Computed values

| Formula | Symmetry | System | Theory | Result | experiment |
|---|---|---|---|---|---|
| orthorhombic ytterbium dihydride | - | - | PBEsol | lattice constant a 5.625 Å; lattice constant b 3.481 Å; lattice constant c 6.558 Å; density 9.057 g/cm³; mean distance to the nearest neighbour 2.233 Å; shortest distance between two atoms 2.172 Å | a = 5.871, b = 3.561, c = 6.763 Å (diffraction, on the paper's own axes), density 8.09 g/cm³ (orthorhombic) |
| Co2IrNiSi4 | Pm | - | PBEsol | lattice constant a 5.321 Å; lattice constant b 3.070 Å; lattice constant c 5.951 Å; density 8.220 g/cm³; mean distance to the nearest neighbour 2.282 Å; mean distance from Ir to its 10 nearest neighbours 2.565 Å | - |
| marcasite-type RuP2 | Pnnm | Co substituting for Ru, 25% Co | PBE | lattice constant a 5.094 Å; lattice constant b 5.854 Å; lattice constant c 2.884 Å; mean distance from the doped site to its 6 nearest neighbours 2.312 Å; change in volume per atom -2.417 % | - |
| cesium hexachlorogermanate (Cs2GeCl6) | Fm-3m | - | LDA | lattice constant a 9.840 Å; density 3.842 g/cm³; mean distance to the nearest neighbour 2.561 Å; shortest distance between two atoms 2.298 Å | a = 10.21 Å (I1_1), density 3.45 g/cm³ ((NH4)2PtCl6 type, single crystal) |